Simulation summary

rhombohedral ZnSnN<sub>2</sub> (R3m, No. 160)
functional: PET-OMAD-S (machine-learned potential)
remark: without LO-TO splitting
highest phonon wavenumber at q = 0 (without LO–TO splitting): 626 cm^-1

Bi2O2Se (I4/mmm), -1.6% uniaxial strain along [001]
functional: PBEsol+D3(BJ)
remark: without LO-TO splitting
highest phonon wavenumber at q = 0 (without LO–TO splitting): 468 cm^-1

tetragonal AgCu (P4/mmm, No. 123)
functional: PET-OMAD-S (machine-learned potential)
remark: without LO-TO splitting
highest phonon wavenumber at q = 0 (without LO–TO splitting): 209 cm^-1

trigonal InAl<sub>2</sub>Sb<sub>3</sub> (P3m1, No. 156), +1.5% [1-100] uniaxial strain
functional: GGA-PBE
remark: without LO-TO splitting
highest phonon wavenumber at q = 0 (without LO–TO splitting): 307 cm^-1

tetragonal NbBi (I4<sub>1</sub>md, No. 109)
functional: PW91
remark: without LO-TO splitting
highest phonon wavenumber at q = 0 (without LO–TO splitting): 199 cm^-1

2H-InAs, (0001) in-plane biaxial strain of +1%, no out-of-plane cell relaxation
functional: GGA-PBEsol
remark: without LO-TO splitting
highest phonon wavenumber at q = 0 (without LO–TO splitting): 206 cm^-1
measured: InAs (P63mc): highest zone-centre phonon 217.2 cm⁻¹ (nanostructure, 78 K, Raman scattering)

Ge3Si (P63mc), -2.4% biaxial strain in the (0001) plane, other dimensions held
functional: MACE-MPA-0 (machine-learned potential)
remark: without LO-TO splitting
highest phonon wavenumber at q = 0 (without LO–TO splitting): 370 cm^-1

cubic MoNi<sub>2</sub>Al (Fm-3m, No. 225)
functional: GGA-PBE
remark: without LO-TO splitting
highest phonon wavenumber at q = 0 (without LO–TO splitting): 295 cm^-1

B4 ZnO, +1.2% [0001] uniaxial strain
functional: GGA-PBE
remark: without LO-TO splitting
highest phonon wavenumber at q = 0 (without LO–TO splitting): 508 cm^-1
measured: unstrained ZnO (P63mc): highest zone-centre phonon 551.7 cm⁻¹ (single crystal, 10 K, inelastic neutron scattering)

tetragonal TaAl (P4/mmm, No. 123)
functional: SevenNet-0 (machine-learned potential)
remark: without LO-TO splitting
highest phonon wavenumber at q = 0 (without LO–TO splitting): 331 cm^-1

trigonal CrMnSTe (P3m1, No. 156)
functional: SevenNet-l3i5 (machine-learned potential)
remark: without LO-TO splitting
highest phonon wavenumber at q = 0 (without LO–TO splitting): 283 cm^-1

tetragonal ordered Sn<sub>0.5</sub>Ge<sub>0.25</sub>Si<sub>0.25</sub> (P-4m2, No. 115)
functional: GFN1-xTB (tight binding)
remark: without LO-TO splitting
highest phonon wavenumber at q = 0 (without LO–TO splitting): 339 cm^-1

YAlN2 (R-3m)
functional: DFT-LDA
remark: without LO-TO splitting
highest phonon wavenumber at q = 0 (without LO–TO splitting): 637 cm^-1

NaLaHf2O6 (P4/mmm)
functional: SevenNet-l3i5 (machine-learned potential)
remark: without LO-TO splitting
highest phonon wavenumber at q = 0 (without LO–TO splitting): 759 cm^-1

cubic LaAlO3 (Pm-3m), +2.4% biaxial strain in the (001) plane
functional: GGA-PBE
remark: without LO-TO splitting
highest phonon wavenumber at q = 0 (without LO–TO splitting): 709 cm^-1

α-cristobalite SiO2 (P41212), at 6 GPa
functional: PET-OMat-S (machine-learned potential)
remark: without LO-TO splitting
highest phonon wavenumber at q = 0 (without LO–TO splitting): 1127 cm^-1
measured: SiO2 (P41212) at ambient pressure: highest zone-centre phonon 1196 cm⁻¹ (powder, infrared spectroscopy)